Simulation summary

| Formula | Space group | System | Theory | Mean atomic volume [Å^3/atom] | measured |
|---|---|---|---|---|---|
| wurtzite gallium mononitride | - | - | SCAN | 11.7 | volume 11.52 Å³/atom (diffraction) |
| BePbSTe | R3m | +2.4% uniaxial strain along [11-20] | rev-vdW-DF2 | 23.2 | - |